Calculated properties

compound	space group	system	method	result	measured
tetragonal LuTaO<sub>4</sub>	I4<sub>1</sub>/amd, no. 141	-	r²SCAN+rVV10	directionally averaged hole effective mass (harmonic mean) 1.481 m₀	-
GeSe	-	sheet	hybrid DFT (HSE06)	computed band-gap energy 1.54 eV	-
ZrPtS<sub>2</sub>Se<sub>2</sub>	-	sheet, +1.5% biaxial strain in its plane	DFT-PBEsol	average electron effective mass 0.41 m₀	-
cubic BaZrO3	Pm-3m	-2.25% biaxial strain in the (001) plane	DFT (LDA)	computed band-gap energy 3.03 eV	unstrained BaZrO3 (perovskite, Pm-3m): band gap 5.0 eV (powder, optical spectroscopy)
monoclinic SnPbCd<sub>2</sub>Zn<sub>4</sub>Te<sub>8</sub>	Pm, no. 6	-	HSE06@PBE	computed band-gap energy 1.35 eV	-
NiAs-type MoN	-	+1% biaxial strain in the (0001) plane	DFT-PBEsol	(0001) out-of-plane strain -0.587 %	-
trigonal MnZnOS	P3m1, no. 156	-2.25% uniaxial strain along [0001]	SevenNet-l3i5 (machine-learned potential)	average volume per atom 16.8 Å3/atom	-
trigonal Y<sub>5</sub>AlN<sub>6</sub>	P31m, no. 157	-	PET-OMAD-S (machine-learned potential)	average volume per atom 15.7 Å3/atom	-